Formula  Space group  Case  Functional  Result  experiment
IrSeI  P6₃mc  -  vdW-DF3-opt2  calculated minimum direct energy gap 0.69 eV  -
LaPdBi  P4/nmm  -  r²SCAN+rVV10  ρ 9.38 g/cm3; signed distance to the hull of all other phases (positive above) 112 meV per atom; cohesive energy E_c 4.72 eV/atom; Fermi-level density of states 0.17 per eV per atom  -
SiO2: α-quartz with 2 C, 1 O and 2 H added, structure 10ed06  -  -  Ours   (PBEsol)  energy referenced to the starting point -0.29 eV  -
TiLi₂O₃  Cmc2₁  -  DD-r²SCANH  calculated VBM–CBM gap 7.43 eV  -
Li₂SiO₃  Cmc2₁  -  r2SCAN meta-GGA  V/N 9.8 Å^3/atom  volume 9.84 Å³/atom (diffraction)
Cu₃TlO₂  R3̄m  -  r²SCAN+rVV10  V/N 16.4 Å^3/atom  -
Ca₂AsI  R3̄m  -  HSE06 hybrid DFT  calculated VBM–CBM gap 2.19 eV  -
Au₂Zr  I4/mmm  (110) surface plane  r²SCAN+rVV10  vacuum work function 4.46 eV  -